(001) monoclinic HfO4Sn surface (P2_1/c, monoclinic), 8.1 Å film; PBE0@PBE; computed smallest direct gap: 4.634 eV
(010) monoclinic ordered Mg0.75Zn0.25O surface (C2/m, monoclinic), 7.5 Å film; hybrid DFT (HSE06); computed smallest direct gap: 2.815 eV
(010) monoclinic ordered Ga0.5Al0.5As surface (Cm, monoclinic), 6.0 Å film; HSE06@PBE; computed smallest direct gap: 1.567 eV
(110) rock-salt calcium telluride surface, 20.0 Å film; DFT-LDA; computed smallest direct gap: 1.302 eV
matlockite-type BaFI (P4/nmm, tetragonal); RPBE; computed smallest direct gap: 4.045 eV
(100) tetragonal Pb4S5Sn surface (I4/mmm, tetragonal), 8.5 Å film; HSEsol; computed smallest direct gap: 1.735 eV
(010) orthorhombic AlAs2Ga2Sb surface (Imm2, orthorhombic), 10.3 Å film; LAK; computed smallest direct gap: 1.310 eV
orthorhombic rubidium aluminate (Pna2_1, orthorhombic); HSE06@PBE; computed smallest direct gap: 5.367 eV
gallium antimonide, (110)-oriented slab, about 11 Å thick, with As for the outermost Sb; HSE06@PBE; computed smallest direct gap: 0.877 eV
Ga2AlP3 (I-4m2), (100) surface, 5.8 Å film; HSE06@PBE; computed smallest direct gap: 1.378 eV
Li2TiF6 (P42/mnm), (001) surface, 17.8 Å film; DFT (PBEsol); computed smallest direct gap: 4.712 eV
chalcostibite CuSbS2 (Pnma), (100) surface, 12.0 Å film; r²SCAN+rVV10; computed smallest direct gap: 0.582 eV [experiment: bulk CuSbS2 (orthorhombic chalcostibite, Pnma): smallest direct gap 1.41 eV (powder, UV-VIS-NIR diffuse reflectance)]
monoclinic ordered W0.5Mo0.5Se2 (C2/m, monoclinic), two-dimensional crystal, 1 layer; rev-vdW-DF2; computed smallest direct gap: 1.500 eV [experiment: bulk W0.5Mo0.5Se2 (alloy, P63/mmc): smallest direct gap 1.6 eV (80 K, reflectance)]
(100) α-cristobalite silica surface, 5.0 Å film; DFT (PBEsol); computed smallest direct gap: 5.716 eV [experiment: bulk SiO2 (P42/mnm): optical gap 8.75 eV (single crystal, 290 K, optical absorption threshold)]
orthorhombic lead(II) oxide (Pmn2_1, orthorhombic), two-dimensional crystal, 4 layers; PBE+D3(BJ); computed smallest direct gap: 1.969 eV [experiment: bulk PbO (P4/nmm): smallest direct gap 2.84 eV (300 K, optical absorption)]
(110) c-boron arsenide surface, 11.8 Å film; HSE03; computed smallest direct gap: 1.806 eV [experiment: bulk BAs (zinc blende, F-43m): smallest direct gap 4.12 eV (300 K, spectroscopic ellipsometry)]